DFT results

formula; symmetry; theory; result; expt.
tetragonal Al3 Cu1 Nd1; #107; r2SCAN, from the optical spectrum; free-carrier plasma energy 4.60 eV; -
tetragonal ZrO2 (zirconia); #137; r2SCAN; "highest zone-centre vibrational wavenumber excluding the longitudinal-optical (LO) shift 647 cm^-1; phonon frequency ω of the strongest Raman-active mode with 120 < ω < 400 cm⁻¹ 300 cm^-1; Raman scattering efficiency of the strongest peak in the 120–400 cm⁻¹ range 388.2 10⁻⁹ per cm and steradian; area of the most intense Raman band in the 120–400 cm⁻¹ range as a percentage of the full-spectrum area 52 %; differential Raman cross-section per unit volume summed over all non-LO lines between 120 and 400 cm⁻¹ 504.6 10⁻⁹ per cm and steradian"; highest zone-centre phonon = 648 cm⁻¹ (tetragonal, powder, Raman spectroscopy)